Calculated properties

proustite (Ag3AsS3), phosphorus replacing arsenic, 1 in 4 by PBEsol => calculated largest energy gap near the Fermi level 0.869 eV, calculated HOMO-LUMO energy gap ΔE_HL 0.869 eV [expt.: undoped Ag3AsS3 (proustite, R3c): band gap = 1.85 eV (powder, diffuse reflectance spectroscopy)]